DFT results

Calculations on La2CoNi (space group R3m) (at 4 GPa) with WC yield a density of electronic states g(E) within roughly 0.2 eV on either side of the Fermi level of 1.181 states/eV per atom.
Calculations on Au5Ag2 (space group #166) (-1.5% biaxial strain in the (0001) plane) with r2SCAN+rVV10 yield a density of electronic states g(E) within roughly 0.2 eV on either side of the Fermi level of 0.262 states/eV per atom.
With DFT-PBEsol, we obtain for PdNi3 (space group #65) a density of electronic states g(E) within roughly 0.2 eV on either side of the Fermi level of 1.642 states/eV per atom, an average Fermi velocity of 2.409 10⁵ m/s, a degree of spin polarisation around EF of -78.79 %, a G_Hill of 94.37 GPa, a Young's modulus E in the Hill approximation of 247.1 GPa and a largest atomic spin magnetic moment of 0.727 μB.
With DFT-PBEsol, we obtain for hcp Lu a density of electronic states g(E) within roughly 0.2 eV on either side of the Fermi level of 1.616 states/eV per atom, an average Fermi velocity of 3.198 10⁵ m/s, a ħω_p (directional average) of 4.446 eV, a ħω_p,ab of 3.773 eV, a Drude ħω_p (c-axis component) of 5.553 eV and a bulk resistivity × MFP, directional mean of 9.364 10⁻¹⁶ Ω m².
Calculations on Ba2TiVS6 (space group #164) (+1% biaxial strain in the (0001) plane) with DFT-r2SCAN (remark: doubtful) yield a density of electronic states g(E) within roughly 0.2 eV on either side of the Fermi level of 0.230 states/eV per atom and a degree of spin polarisation around EF of 46.09 %.
With DFT-PBE, we obtain for Zr2CN (space group #123) a density of electronic states g(E) within roughly 0.2 eV on either side of the Fermi level of 0.251 states/eV per atom and an average Fermi velocity of 8.025 10⁵ m/s.
With DFT-r2SCAN, we obtain for Ta2Cr2TiC5 (space group #139) a density of electronic states g(E) within roughly 0.2 eV on either side of the Fermi level of 0.369 states/eV per atom, a degree of spin polarisation around EF of 58.71 % and a largest atomic spin magnetic moment of 2.477 μB.
Calculations on TaNbC (space group #156) with DFT-r2SCAN yield a density of electronic states g(E) within roughly 0.2 eV on either side of the Fermi level of 0.244 states/eV per atom and an average Fermi velocity of 4.099 10⁵ m/s.
Calculations on IrCoAl2 (space group #123) with vdW-DF-C09 yield a density of electronic states g(E) within roughly 0.2 eV on either side of the Fermi level of 0.327 states/eV per atom, an average Fermi velocity of 3.836 10⁵ m/s, a degree of spin polarisation around EF of 11.89 % and a largest atomic spin magnetic moment of 0.206 μB.
With DFT-r2SCAN, we obtain for In3Sn (space group #65) (+0.75% biaxial strain in the (010) plane) a density of electronic states g(E) within roughly 0.2 eV on either side of the Fermi level of 0.433 states/eV per atom, an average Fermi velocity of 10.54 10⁵ m/s, an E_strained − E_unstrained of 0.682 meV atom⁻¹ and a half-trace of the in-plane stress tensor (compression negative) of 0.615 GPa.
With LAK, we obtain for ScRuGe (space group #189) (-3.6% biaxial strain in the (0001) plane) (remark: doubtful) a density of electronic states g(E) within roughly 0.2 eV on either side of the Fermi level of 0.345 states/eV per atom.
Calculations on Si2CGe (space group Pmn21) (-0.75% biaxial strain in the (001) plane) with revPBE+D3(BJ)+SOC yield a density of electronic states g(E) within roughly 0.2 eV on either side of the Fermi level of 0.141 states/eV per atom.
With DFT (LDA), we obtain for TePBr (space group #187) a density of electronic states g(E) within roughly 0.2 eV on either side of the Fermi level of 0.605 states/eV per atom.
With DFT-PBEsol, we obtain for HfTi2MoSi4 (space group Pmm2) a density of electronic states g(E) within roughly 0.2 eV on either side of the Fermi level of 0.582 states/eV per atom.
Experimentally, TiAu (orthorhombic Pmma) has an ordered moment of 0.15 μB (for Ti, neutron diffraction). With DFT-r2SCAN, we obtain for B2 TiAu a density of electronic states g(E) within roughly 0.2 eV on either side of the Fermi level of 0.755 states/eV per atom, an average Fermi velocity of 3.633 10⁵ m/s, a degree of spin polarisation around EF of 16.68 % and a largest atomic spin magnetic moment of 0.821 μB.
Calculations on AgAu2Sn (space group #216) with RPBE (remark: doubtful) yield a density of electronic states g(E) within roughly 0.2 eV on either side of the Fermi level of 0.278 states/eV per atom.
Calculations on ordered Mg0.5Cd0.5ScV (space group #65) (+2.4% biaxial strain in the (001) plane, other dimensions held) with DFT-PBE yield a density of electronic states g(E) within roughly 0.2 eV on either side of the Fermi level of 0.708 states/eV per atom, an E_strained − E_unstrained of 8.683 meV atom⁻¹ and a half-trace of the in-plane stress tensor (compression negative) of 2.928 GPa.
With DFT (LDA), we obtain for a two-dimensional (2D) nanosheet of TiSnS4 a density of electronic states g(E) within roughly 0.2 eV on either side of the Fermi level of 0.157 states/eV per atom.
Calculations on Sn2SeCTe5 (space group #156) (at 2 GPa) with rev-vdW-DF2 (remark: doubtful) yield a density of electronic states g(E) within roughly 0.2 eV on either side of the Fermi level of 0.223 states/eV per atom.
Calculations on TaAlCo6 (space group P-6m2) with DFT-PBEsol yield a density of electronic states g(E) within roughly 0.2 eV on either side of the Fermi level of 1.312 states/eV per atom, a degree of spin polarisation around EF of -54.73 % and a largest atomic spin magnetic moment of 1.004 μB.
With DFT-PBE, we obtain for RuNi (space group #166) (+1.5% biaxial strain in the (0001) plane, other dimensions held) a density of electronic states g(E) within roughly 0.2 eV on either side of the Fermi level of 1.448 states/eV per atom, an average Fermi velocity of 3.475 10⁵ m/s, an E_strained − E_unstrained of 10.22 meV atom⁻¹ and a half-trace of the in-plane stress tensor (compression negative) of 8.676 GPa.
With DFT-PBE, we obtain for NiAgIn3 (space group #156) (+1% biaxial strain in the (10-10) plane, other dimensions held) a density of electronic states g(E) within roughly 0.2 eV on either side of the Fermi level of 0.299 states/eV per atom, an E_strained − E_unstrained of 1.899 meV atom⁻¹ and a half-trace of the in-plane stress tensor (compression negative) of 1.476 GPa.
Calculations on MoCr6Co (space group P-6m2) (on the lattice of MoRe6Co) with vdW-DF-cx (remark: doubtful) yield a density of electronic states g(E) within roughly 0.2 eV on either side of the Fermi level of 1.893 states/eV per atom.
Calculations on Sn4As3 (space group #166) with DFT-r2SCAN (remark: doubtful) yield a density of electronic states g(E) within roughly 0.2 eV on either side of the Fermi level of 0.311 states/eV per atom.
Calculations on full-Heusler Co2FeIn with DFT-PBE (remark: doubtful) yield a density of electronic states g(E) within roughly 0.2 eV on either side of the Fermi level of 0.371 states/eV per atom and a degree of spin polarisation around EF of 12.81 %.
Calculations on SrCaMn2Bi4 (space group P4mm) with DFT-PBEsol (remark: not the ground state; doubtful) yield a density of electronic states g(E) within roughly 0.2 eV on either side of the Fermi level of 0.698 states/eV per atom.
Calculations on KNaPbN2 (space group P-4m2) (+1.5% uniaxial strain along [110]) with WC (remark: doubtful) yield a density of electronic states g(E) within roughly 0.2 eV on either side of the Fermi level of 0.186 states/eV per atom.
With MS2, we obtain for GaSe (space group #194) (+2% biaxial strain in the (11-20) plane) a density of electronic states g(E) within roughly 0.2 eV on either side of the Fermi level of 0.302 states/eV per atom.
Calculations on Re4Ag (space group #139) with DFT-PBEsol yield a density of electronic states g(E) within roughly 0.2 eV on either side of the Fermi level of 1.005 states/eV per atom.
Calculations on PbHgSSe (space group #25) (at 6 GPa) with PBE+D3 yield a density of electronic states g(E) within roughly 0.2 eV on either side of the Fermi level of 0.206 states/eV per atom and an average Fermi velocity of 7.719 10⁵ m/s.
Calculations on InSb (space group P4/mmm) (at 1 GPa) with DFT-PBEsol yield a density of electronic states g(E) within roughly 0.2 eV on either side of the Fermi level of 0.521 states/eV per atom and an average Fermi velocity of 11.02 10⁵ m/s.
Calculations on La2CCl (space group R-3m) with DFT-PBEsol yield a density of electronic states g(E) within roughly 0.2 eV on either side of the Fermi level of 0.387 states/eV per atom, an average Fermi velocity of 4.981 10⁵ m/s, a ħω_p (directional average) of 3.648 eV, a ħω_p,ab of 4.238 eV, a Drude ħω_p (c-axis component) of 2.002 eV and a bulk resistivity × MFP, directional mean of 20.49 10⁻¹⁶ Ω m².